Calculated properties

crystal	symmetry	system	method	remark	result	lab value
Be2VP2O8	#14	-	r2SCAN+U	-	modulus of rigidity (G) 62 GPa; tensile modulus 156 GPa	-
ScAsF8	#2	-	r2SCAN+rVV10	-	enthalpy of formation -3.08 eV/atom	-
Y5B	#14	-	r2SCAN	the magnetic order is undecided	net magnetic moment μ 0.35 μ_B/atom	-
FeNb2B2	#127	-	r2SCAN	-	enthalpy of formation -0.66 eV/atom	-
Y4N2SeS2	#12	-	r2SCAN	-	incompressibility 80 GPa	-
Hf2Ni9Sn	P-3m1	-	PBEsol	-	mass density 11.18 g/cm³; signed distance to the hull of all other phases (positive above) 18 meV/atom; D(E_F) 0.14 per eV per atom	-
WN2 (tungsten dinitride)	#194	no spin	r2SCAN	-	computed band-gap energy 1.42 eV	-
Nb6Ta2Ge (2-1-13) surface	#148	-	r2SCAN	-	WF 4.46 eV	-
CaHf5Pd	P21/m	-	r2SCAN	-	enthalpy of formation -0.18 eV/atom	-
Li11FeCr2Ti4O18	C2/m	-	r2SCAN+U	-	highest magnetic moment on any atom 3.98 Bohr magnetons; spontaneous magnetization 0.00 T; energy of the lowest non-ferromagnetic order relative to the ferromagnetic state -43 meV per magnetic atom	-
joegoldsteinite (manganese thiochromite)	-	-	r2SCAN	-	highest magnetic moment on any atom 4.14 Bohr magnetons; spontaneous magnetization 0.54 T; energy of the lowest non-ferromagnetic order relative to the ferromagnetic state -5 meV per magnetic atom	ordered moment = 4.7 μB (powder, for Mn, 4.2 K, neutron diffraction), saturation moment per atom = 0.181 μB (spinel, 4.2 K, at 10 kOe)
SnPtO4	#10	no spin	r2SCAN+rVV10	-	enthalpy of formation -1.28 eV/atom	-
BaGa2MoS6	P21	-	r2SCAN	-	atomic volume 25.4 Å3/atom	-
MoNi2Se5	#187	-	r2SCAN+rVV10	-	atomic volume 19.0 Å3/atom	-
α-cobalt metal (10-11) surface	#194	-	r2SCAN	-	WF 4.76 eV	Co (hcp, P63/mmc): work function = 5 eV
NiGeWO6	P2/c	-	r2SCAN+U	-	highest magnetic moment on any atom 1.70 Bohr magnetons; spontaneous magnetization 0.00 T; energy of the lowest non-ferromagnetic order relative to the ferromagnetic state -8 meV per magnetic atom	-
Pd5CoNb2	#115	-	r2SCAN	-	net magnetic moment μ 0.00 μ_B/atom	-
Ag2MoO5	I41/a	-	r2SCAN+U	-	enthalpy of formation -1.04 eV/atom	-
NaTlSb2TeS3	P-1	-	a learned potential, harmonic, on a structure that the potential relaxed and DFT didn't	-	lowest Γ-point optical phonon frequency from a machine-learned potential (negative if imaginary) 12 cm-1; ω_max(Γ) (MLIP, no LO-TO splitting) 365 cm-1; lowest cell-doubling zone-boundary phonon frequency (MLIP, imaginary modes shown as negative) 8 cm-1; MLIP minimum phonon frequency ω_min (negative if imaginary, otherwise 0) 0 cm-1; highest phonon wavenumber calculated with a machine-learning force field 369 cm-1; average phonon frequency from a machine-learning interatomic potential 133 cm-1	-
LaSi3As5	#2	-	r2SCAN+rVV10	-	computed smallest direct gap 0.48 eV	-
WMo2O7	P4/mbm	-	r2SCAN+rVV10	-	mass density 6.57 g/cm³; signed distance to the hull of all other phases (positive above) 194 meV/atom; cohesive energy per atom 6.07 eV/atom; D(E_F) 0.21 per eV per atom	-
Sr2YMnO5	P21/m	-	r2SCAN+U	-	mass density 5.16 g/cm³; signed distance to the hull of all other phases (positive above) 63 meV/atom	-
WNbAlMgN4	#51	-	r2SCAN	-	enthalpy of formation -1.24 eV/atom	-
Al4Ni3Tc7V7B14 (113) surface	#38	no spin	r2SCAN	-	surface energy 2.44 J/m2	-